- CdI2-type MgBr2 in P-3m1, -1% isotropic strain within the (0001) plane: PBE+D3(BJ) energy relative to the unstrained cell 1.359 meV/atom, mean in-plane stress, positive in tension -0.770 GPa
- CsSb4F13 in I-4: PBE calculated band gap 4.62 eV
- ZrTi3O8 in C222: PBEsol+U electron effective mass 0.73 electron masses
- Pb2MoO5 in C2/m, ε = +3% along [100], all other strain components zero: optB88-vdW energy relative to the unstrained cell 2.835 meV/atom, uniaxial stress, positive in tension 1.749 GPa
- R-phase BiFeO3: LDA magnetic moment 0.00 μB per atom; vs observed: BiFeO3 (perovskite): saturation moment per atom 0.01 μB (in a saturating field, 5 K, weak ferromagnetism of canted antiferromagnet, epitaxial film, SQUID magnetometry)
- InF3 in R-3c: HSE06@PBE calculated band gap 6.06 eV; vs observed: band gap 8.2 eV
- BaCaNb2O6 in P4/mmm, using the SrCaNb2O6 cell parameters: PBE (remark: doubtful) density of states within about 0.2 eV of the Fermi level 0.238 states/eV per atom
- TlGaSeTe in P-6m2, -2.25% uniaxial strain along [1-100], other dimensions held: PBE+D3(BJ) energy relative to the unstrained cell 2.645 meV/atom, uniaxial stress, positive in tension -1.007 GPa
- Fe3Co2Ni in P4/mmm, uniaxially strained by +1% along [001]: LDA largest spin moment on one atom 2.559 μB, energy relative to the unstrained cell 0.134 meV/atom, uniaxial stress, positive in tension 0.562 GPa
- Ge8SSe7 in Pm, -3% biaxial strain in the (001) plane: LAK electron effective mass 0.23 electron masses
- GeTiN2 in R-3m: MACE-MPA-0 (machine-learned potential) lowest optical phonon at the zone centre (negative if imaginary) -315.8 cm⁻¹
- SiO2 in P6222: LDA volume 13.5 Å³ per atom; vs observed: volume 13.23 Å³/atom (diffraction)
- KLi2BN2 in I4/mmm, +1% isotropic strain within the (110) plane: PET-MAD-S 1.6 (machine-learned potential) energy relative to the unstrained cell 1.040 meV/atom, mean in-plane stress, positive in tension 1.445 GPa
- In3NPAs in P3m1: PBEsol lattice constant a 3.981 Å, lattice constant c 9.942 Å, density 5.651 g/cm³, mean distance to the nearest neighbour 2.368 Å
- Heusler MnCo2Sb in Fm-3m: PBEsol magnetic moment 1.46 μB per atom
- TiMo2NbS8 in P3m1: PBE+D3(BJ) formation energy -1.11 eV per atom
- In2GaAlN4 in P3m1, +0.5% isotropic strain within the (11-20) plane: PBE electron effective mass 0.08 electron masses
- TaCr4C5 in R-3m, spins ferromagnetic: LAK density of states within about 0.2 eV of the Fermi level 0.332 states/eV per atom, spin polarisation near the Fermi level 45.91 %, largest spin moment on one atom 2.211 μB
- Ge2As2Te5 in P-3m1, P-3m1 ordering, 43% unlike pairs: PBEsol density of states within about 0.4 eV of the Fermi level 0.173 states/eV per atom
- L12 TiZn3: RPBE density of states within about 0.2 eV of the Fermi level 0.840 states/eV per atom, mean Fermi velocity 3.420 10⁵ m/s, shear modulus (Hill average) 40.80 GPa, Young's modulus (Hill average) 106.5 GPa, elastic constant C11 115.1 GPa, elastic constant C12 79.38 GPa
- rhombohedral Al4C3 in R-3m, +4.5% biaxial strain in the (0001) plane, other dimensions held: PET-MAD-S 1.6+D3(BJ) (machine-learned potential) (remark: without LO-TO splitting) highest zone-center phonon 864 cm⁻¹; vs observed: Al4C3 (R-3m): highest zone-centre phonon 864 cm⁻¹ (the highest of six Raman-active modes, at room temperature, by Raman spectroscopy, on a powder)
- Ta2Nb4C3 in C2/m, C2/m ordering, 50% unlike pairs: r2SCAN formation energy -0.66 eV per atom
- In2AlPAs2 in I-4m2: PBE+D3(BJ) formation energy -0.25 eV per atom
- Bi2Se in P-3m1, +2% biaxial strain in the (10-10) plane: PBE volume 32.5 Å³ per atom